ordered W0.5Mo0.5 (Fd-3m) by DFT-r2SCAN → Poisson's ratio from the Hill-averaged bulk and shear moduli 0.291, longitudinal sound speed in the polycrystalline material 5.760 km/s, aggregate shear-wave velocity VS 3.128 km/s, Debye characteristic temperature from elastic data 414.3 K
cubic BaMoO3 by WC → Poisson's ratio from the Hill-averaged bulk and shear moduli 0.281, longitudinal sound speed in the polycrystalline material 6.813 km/s, aggregate shear-wave velocity VS 3.760 km/s, Debye characteristic temperature from elastic data 530.2 K
NaH (Fm-3m) by AM05 → Poisson's ratio from the Hill-averaged bulk and shear moduli 0.161, longitudinal sound speed in the polycrystalline material 5.814 km/s, aggregate shear-wave velocity VS 3.696 km/s, Debye characteristic temperature from elastic data 499.4 K
TaMo (Fd-3m) by DFT-HSE06 → Poisson's ratio from the Hill-averaged bulk and shear moduli 0.411, longitudinal sound speed in the polycrystalline material 4.713 km/s, aggregate shear-wave velocity VS 1.835 km/s, Debye characteristic temperature from elastic data 243.2 K
ScIr2Al intermetallic (Fm-3m), on the lattice of ScIr2Cd by optB86b-vdW → Poisson's ratio from the Hill-averaged bulk and shear moduli 0.248, longitudinal sound speed in the polycrystalline material 4.440 km/s, aggregate shear-wave velocity VS 2.570 km/s, Debye characteristic temperature from elastic data 333.1 K
cesium tantalum bromide Cs2TaBr6 (Fm-3m) by WC → Poisson's ratio from the Hill-averaged bulk and shear moduli 0.258, longitudinal sound speed in the polycrystalline material 2.140 km/s, aggregate shear-wave velocity VS 1.222 km/s, Debye characteristic temperature from elastic data 126.1 K
Fe2Co3PtNi2 intermetallic (Cmmm) by DFT-PBEsol → Poisson's ratio from the Hill-averaged bulk and shear moduli 0.297, longitudinal sound speed in the polycrystalline material 5.865 km/s, aggregate shear-wave velocity VS 3.152 km/s, Debye characteristic temperature from elastic data 467.2 K
barium tantalum oxide BaTaO3 (Pm-3m) by DFT-PBEsol → Poisson's ratio from the Hill-averaged bulk and shear moduli 0.282, longitudinal sound speed in the polycrystalline material 6.045 km/s, aggregate shear-wave velocity VS 3.329 km/s, Debye characteristic temperature from elastic data 464.0 K
HfPd4Zn (F-43m) by DFT-PBEsol → Poisson's ratio from the Hill-averaged bulk and shear moduli 0.347, longitudinal sound speed in the polycrystalline material 4.717 km/s, aggregate shear-wave velocity VS 2.282 km/s, Debye characteristic temperature from elastic data 303.4 K
ZrTaV6 (Amm2), on the lattice of ZrTaNb6 by MACE-MPA-0 (machine-learned potential) → Poisson's ratio from the Hill-averaged bulk and shear moduli 0.331, longitudinal sound speed in the polycrystalline material 3.796 km/s, aggregate shear-wave velocity VS 1.909 km/s, Debye characteristic temperature from elastic data 239.5 K
Mn2FeAs (F-43m) by DFT-PBEsol → Poisson's ratio from the Hill-averaged bulk and shear moduli 0.332, longitudinal sound speed in the polycrystalline material 6.316 km/s, aggregate shear-wave velocity VS 3.170 km/s, Debye characteristic temperature from elastic data 473.2 K
Rb2GeBr3Cl2I (P1) by DFT-PBEsol → Poisson's ratio from the Hill-averaged bulk and shear moduli 0.321, longitudinal sound speed in the polycrystalline material 2.197 km/s, aggregate shear-wave velocity VS 1.129 km/s, Debye characteristic temperature from elastic data 119.1 K
Sr2UZnO6 (Fm-3m) by DFT-r2SCAN → Poisson's ratio from the Hill-averaged bulk and shear moduli 0.327, longitudinal sound speed in the polycrystalline material 5.387 km/s, aggregate shear-wave velocity VS 2.733 km/s, Debye characteristic temperature from elastic data 378.3 K
FeCu2Ga intermetallic (P4/mmm) by DFT (LDA) → Poisson's ratio from the Hill-averaged bulk and shear moduli 0.313, longitudinal sound speed in the polycrystalline material 5.677 km/s, aggregate shear-wave velocity VS 2.963 km/s, Debye characteristic temperature from elastic data 440.0 K
Ti5Rh3 intermetallic (Im-3m) by DFT-r2SCAN → Poisson's ratio from the Hill-averaged bulk and shear moduli 0.383, longitudinal sound speed in the polycrystalline material 5.639 km/s, aggregate shear-wave velocity VS 2.459 km/s, Debye characteristic temperature from elastic data 335.7 K
V (Pm-3n) by DFT-PBEsol → Poisson's ratio from the Hill-averaged bulk and shear moduli 0.417, longitudinal sound speed in the polycrystalline material 6.158 km/s, aggregate shear-wave velocity VS 2.326 km/s, Debye characteristic temperature from elastic data 332.3 K [expt.: V (Im-3m): longitudinal speed of sound = 6 km/s (polycrystal, 293 K), transverse speed of sound = 2.78 km/s (polycrystal, 295 K, ultrasonic interferometry); V (bcc, Im-3m): Poisson's ratio = 0.35 (298 K); V (phase not stated): Debye temperature = 380 K (low temperature limit)]